PET-OMat-S (machine-learned potential) run on tetragonal Cr2VO6 [P-42_1m] (remark: without LO-TO splitting) finished: highest Γ-point phonon frequency = 765 cm^-1
MACE-MPA-0 (machine-learned potential) run on Ba2PdWO6 [Fm-3m] (remark: without LO-TO splitting) finished: highest Γ-point phonon frequency = 754 cm^-1
MACE-MPA-0+D3(BJ) (machine-learned potential) run on rhombohedral ZnCaO2 [R3m] (remark: without LO-TO splitting) finished: highest Γ-point phonon frequency = 495 cm^-1
PET-OMAD-S (machine-learned potential) run on trigonal Be3Cd3S4Se2 [P3m1] (remark: without LO-TO splitting) finished: highest Γ-point phonon frequency = 614 cm^-1
PBEsol run on trigonal GeC [P3m1] (remark: without LO-TO splitting) finished: highest Γ-point phonon frequency = 775 cm^-1
PBE run on CdZn3S4 [P3m1] (remark: without LO-TO splitting) finished: highest Γ-point phonon frequency = 326 cm^-1
PBE run on trigonal GeSi3 [P3m1] (remark: without LO-TO splitting) finished: highest Γ-point phonon frequency = 484 cm^-1; vs lab value: Si0.75Ge0.25 (diamond-type random alloy, Fd-3m): highest zone-centre phonon = 502 cm⁻¹ (film, 300 K, Raman scattering)
PBEsol run on trigonal MgSiNSb [P3m1], uniaxially strained by +1% along [0001] (remark: without LO-TO splitting) finished: highest Γ-point phonon frequency = 852 cm^-1
PET-OMAD-S (machine-learned potential) run on orthorhombic Au2Na4CS [Amm2] (remark: without LO-TO splitting) finished: highest Γ-point phonon frequency = 583 cm^-1
PBE run on hexagonal AlScN2 [P-6m2] (remark: doubtful; without LO-TO splitting) finished: highest Γ-point phonon frequency = 650 cm^-1
MACE-MPA-0 (machine-learned potential) run on orthorhombic AgCoGe2 [Pmn2_1] (remark: without LO-TO splitting) finished: highest Γ-point phonon frequency = 254 cm^-1
PET-OMat-S (machine-learned potential) run on MnFe6Co [P4/mmm] (remark: without LO-TO splitting) finished: highest Γ-point phonon frequency = 313 cm^-1
PBE run on cubic Be4Se3S [P-43m], biaxially strained by -3% in the (111) plane, cell otherwise fixed (remark: without LO-TO splitting) finished: highest Γ-point phonon frequency = 648 cm^-1
PBEsol run on trigonal In3ScN4 [P3m1] (remark: without LO-TO splitting) finished: highest Γ-point phonon frequency = 615 cm^-1
PBE run on CdPtCl6 [R-3] (remark: without LO-TO splitting) finished: highest Γ-point phonon frequency = 326 cm^-1
PBE run on Al3GaO6 [Cm] (remark: without LO-TO splitting) finished: highest Γ-point phonon frequency = 781 cm^-1
rev-vdW-DF2 run on B3N2Sb [P31m] (remark: without LO-TO splitting) finished: highest Γ-point phonon frequency = 1106 cm^-1
r2SCAN+rVV10 run on 2H-MoTe2, +2% strain along the [11-20] axis, no transverse cell relaxation (remark: without LO-TO splitting) finished: highest Γ-point phonon frequency = 290 cm^-1; vs lab value: unstrained MoTe2 (P63/mmc): highest zone-centre phonon = 290 cm⁻¹ (micro-Raman)
MACE-MPA-0+D3(BJ) (machine-learned potential) run on rhombohedral Al2SeS [R3m] (remark: without LO-TO splitting) finished: highest Γ-point phonon frequency = 426 cm^-1
PET-OMat-S (machine-learned potential) run on cubic AlCuAgNi [F-43m] (remark: without LO-TO splitting) finished: highest Γ-point phonon frequency = 264 cm^-1
SevenNet-l3i5+D3(BJ) (machine-learned potential) run on trigonal Al4TeSe2S [P3m1] (remark: without LO-TO splitting) finished: highest Γ-point phonon frequency = 512 cm^-1
PET-OMat-S (machine-learned potential) run on tetragonal MoTa2C3 [I4/mmm] (remark: without LO-TO splitting) finished: highest Γ-point phonon frequency = 659 cm^-1
MACE-MPA-0+D3(BJ) (machine-learned potential) run on hexagonal CdS, uniaxially strained by +1% along [11-20] (remark: without LO-TO splitting) finished: highest Γ-point phonon frequency = 289 cm^-1; vs lab value: CdS (F-43m): highest zone-centre phonon = 246 cm⁻¹ (film, 4.1 nm, 100 K, in situ resonant Raman)
PBEsol+D3 run on orthorhombic BaBr2 (remark: without LO-TO splitting) finished: highest Γ-point phonon frequency = 141 cm^-1